First-principles data

| formula | symmetry | case | theory | remark | result | lab value |
|---|---|---|---|---|---|---|
| PdBi | P6_3/mmc, No. 194 | - | PBE | - | lattice constant a 4.338 Å; lattice constant c 5.705 Å | a = 4.23, c = 5.69 Å (diffraction) |
| Si3Ge2Sn | P3m1, No. 156 | oxygen substituting for germanium (O_Ge) (next to 3 Ge and 1 Si), substitution level 1/8 | PBEsol | - | lattice constant a 4.031 Å; lattice constant c 9.882 Å; mean distance from the doped site to its 4 nearest neighbours 2.586 Å; change in volume per atom -0.285 % | - |
| Nb (niobium) | - | - | PBE | - | lattice constant a 3.306 Å; density 8.542 g/cm³; mean distance to the nearest neighbour 2.863 Å; shortest distance between two atoms 2.863 Å | a = 3.3 Å (body-centred cubic, 300 K, X-ray diffraction), density = 8.59 g/cm³ |
| BeGeAs2 | R3m, No. 160 | bismuth substituting for germanium (Bi_Ge), substitution level 1/7 | PBE | - | lattice constant a 3.901 Å; lattice constant c 19.12 Å; mean distance from the doped site to its 4 nearest neighbours 2.763 Å; change in volume per atom 2.878 % | - |
| α-Sn | Fd-3m | - | PBEsol | - | lattice constant a 6.537 Å | a = 6.47 Å (α) |
| YNi4B | P6/mmm, No. 191 | scandium substituting for yttrium (Sc_Y) (18-fold site), 25% Sc substitution | PBEsol | - | lattice constant a 4.882 Å; lattice constant c 6.864 Å; mean distance from the doped site to its 18 nearest neighbours 2.818 Å; change in volume per atom -1.408 % | - |
| In2AsP | P3m1, No. 156 | cadmium substituting for indium (Cd_In) (next to 1 As and 3 P), substitution level 1/18 | r²SCAN | - | lattice constant a 4.228 Å; lattice constant c 6.987 Å; mean distance from the doped site to its 4 nearest neighbours 2.597 Å; change in volume per atom -0.155 % | - |
| costibite cobalt antimony sulfide | - | iron substituting for cobalt (Fe_Co), substitution level 1/8 | PBEsol | doubtful | lattice constant a 3.543 Å; lattice constant b 4.823 Å; lattice constant c 5.758 Å; mean distance from the doped site to its 6 nearest neighbours 2.358 Å; change in volume per atom -0.334 % | - |
| GaAlAsSb | P3m1, No. 156 | selenium substituting for antimony (Se_Sb), biaxially strained by -2% in the ordered crystal's own (0001) plane, 1 out of 9 | LDA | - | lattice constant a 4.034 Å; lattice constant c 6.879 Å; mean distance from the doped site to its 4 nearest neighbours 2.513 Å; change in volume per atom 0.014 % | - |
| W2S3Te | P-3m1, No. 164 | - | PBE+D3(BJ) | - | lattice constant a 3.234 Å; lattice constant c 25.15 Å | - |
| Sc2Pt3Si2 | Pbam, No. 55 | - | r²SCAN | - | lattice constant a 6.378 Å; lattice constant b 8.687 Å; lattice constant c 4.050 Å; density 10.82 g/cm³; mean distance to the nearest neighbour 2.528 Å; shortest distance between two atoms 2.401 Å | a = 6.349, b = 8.68, c = 4.032 Å (298 K, diffraction, on the paper's own axes) |
| 4H-germanium | - | antimony on a lattice site (Sb_Ge) (site 2 of 2), substitution level 1/32 | PBEsol | - | lattice constant a 4.055 Å; lattice constant c 13.19 Å; mean distance from the doped site to its 4 nearest neighbours 2.642 Å; change in volume per atom 2.085 % | - |
| bcc Fe | Im-3m | Mo substituting for Fe, 1 in 32 | r²SCAN | doubtful | lattice constant a 2.865 Å; mean distance from the doped site to its 8 nearest neighbours 2.515 Å; change in volume per atom 0.135 % | - |
| IrSbS | Pmn2_1, No. 31 | selenium substituting for sulfur (Se_S), substitution level 1/8 | LDA | - | lattice constant a 3.847 Å; lattice constant b 4.912 Å; lattice constant c 6.028 Å; mean distance from the doped site to its 4 nearest neighbours 2.526 Å; change in volume per atom 1.049 % | - |
| HfZrO4 (HZO) | Pmmn, No. 59 | - | PBE | - | lattice constant a 3.605 Å; lattice constant b 3.605 Å; lattice constant c 10.53 Å; density 8.104 g/cm³; mean distance to the nearest neighbour 2.069 Å; shortest distance between two atoms 2.065 Å | - |
| C15 CaPd2 | - | nickel substituting for palladium (Ni_Pd), substitution level 1/16 | PBE | - | lattice constant a 7.711 Å; mean distance from the doped site to its 6 nearest neighbours 2.636 Å; change in volume per atom -1.176 % | - |
| GaSb (gallium antimonide) | I-4m2, No. 119 | selenium substituting for antimony (Se_Sb), (001)-oriented, in-plane biaxial strain of +3%, 1 of 16 sites doped | PBEsol | - | lattice constant a 4.452 Å; lattice constant c 5.926 Å; mean distance from the doped site to its 4 nearest neighbours 2.639 Å; change in volume per atom -0.268 % | - |
| TiO2(B) | C2/m | - | PBE | - | lattice constant a 12.29 Å; lattice constant b 3.763 Å; lattice constant c 6.627 Å; density 3.620 g/cm³; mean distance to the nearest neighbour 1.866 Å; β of the conventional cell 107.0 ° | a = 12.179, b = 3.741, c = 6.525 Å (powder, diffraction, on the paper's own axes), density = 3.73 g/cm³ (TiO2(B), monoclinic) |
| Hf5S6Se4 | P3m1 | Y substituting for Hf (site 4 of 5), 1 in 15 | PBE+D3(BJ) | - | lattice constant a 3.670 Å; lattice constant c 29.20 Å; mean distance from the doped site to its 6 nearest neighbours 2.679 Å; change in volume per atom 0.101 % | - |
| B4N3P | Cm, No. 8 | silicon substituting for nitrogen (Si_N) (site 2 of 3), substitution level 1/15 | PBEsol | - | lattice constant a 6.224 Å; lattice constant b 2.595 Å; lattice constant c 9.266 Å; mean distance from the doped site to its 3 nearest neighbours 1.879 Å; change in volume per atom 5.421 % | - |
| Cu2AlSn | P-6m2, No. 187 | - | PBEsol | - | lattice constant a 3.932 Å; lattice constant c 4.957 Å | - |
| AlBP2 | P3m1 | Si substituting for B (site 3 of 3), 1 in 9 | r²SCAN | - | lattice constant a 3.547 Å; lattice constant c 17.96 Å; mean distance from the doped site to its 4 nearest neighbours 2.342 Å; change in volume per atom 2.382 % | - |
| Hf2PtNiGe2 | R3m, No. 160 | - | PBEsol | - | lattice constant a 4.207 Å; lattice constant c 20.62 Å | - |
| LaYNb2O8 | C2, No. 5 | - | PBEsol | - | lattice constant a 7.112 Å; lattice constant b 11.15 Å; lattice constant c 5.107 Å; density 5.854 g/cm³; mean distance to the nearest neighbour 1.963 Å; β of the conventional cell 130.6 ° | - |
| Al2CS | R3m, No. 160 | chlorine substituting for sulfur (Cl_S), substitution level 1/7 | PBEsol | - | lattice constant a 3.428 Å; lattice constant c 18.21 Å; mean distance from the doped site to its 4 nearest neighbours 2.523 Å; change in volume per atom 0.274 % | - |
| Si8C5Ge3 | P-4, No. 81 | arsenic substituting for carbon (As_C) (site 4 of 4), substitution level 1/10 | PBEsol | - | lattice constant a 4.919 Å; lattice constant c 9.425 Å; mean distance from the doped site to its 4 nearest neighbours 2.388 Å; change in volume per atom 3.977 % | - |
| RbNa2BO3 | Pmmn, No. 59 | - | r²SCAN | - | lattice constant a 5.668 Å; lattice constant b 6.077 Å; lattice constant c 5.516 Å | a = 5.68, b = 6.133, c = 5.549 Å (diffraction, on the paper's own axes) |
| Ga2PAs | Cm, No. 8 | tin substituting for gallium (Sn_Ga) (site 5 of 6), 8.33% Sn substitution | r²SCAN | - | lattice constant a 13.07 Å; lattice constant b 4.015 Å; lattice constant c 11.14 Å; mean distance from the doped site to its 4 nearest neighbours 2.578 Å; change in volume per atom 3.062 % | - |
| Zn2SSe | P-4m2, No. 115 | indium substituting for zinc (In_Zn) (next to 4 S), substitution level 1/16 | PBEsol | - | lattice constant a 3.929 Å; lattice constant c 11.07 Å; mean distance from the doped site to its 4 nearest neighbours 2.591 Å; change in volume per atom 2.826 % | - |
| CdZnSSe | R3m, No. 160 | - | PBE | - | lattice constant a 4.095 Å; lattice constant c 20.47 Å; density 4.840 g/cm³; mean distance to the nearest neighbour 2.485 Å; shortest distance between two atoms 2.458 Å | - |
| In5P2As2Sb | I-4m2, No. 119 | - | LDA | - | lattice constant a 4.275 Å; lattice constant c 30.14 Å; density 5.473 g/cm³; mean distance to the nearest neighbour 2.593 Å; shortest distance between two atoms 2.558 Å | - |
| Cd4SSeTe2 | Pmm2 | - | PBEsol | - | lattice constant a 4.411 Å; lattice constant b 8.831 Å; lattice constant c 6.197 Å; density 5.612 g/cm³; mean distance to the nearest neighbour 2.640 Å; mean distance from Cd to its 4 nearest neighbours 2.699 Å | - |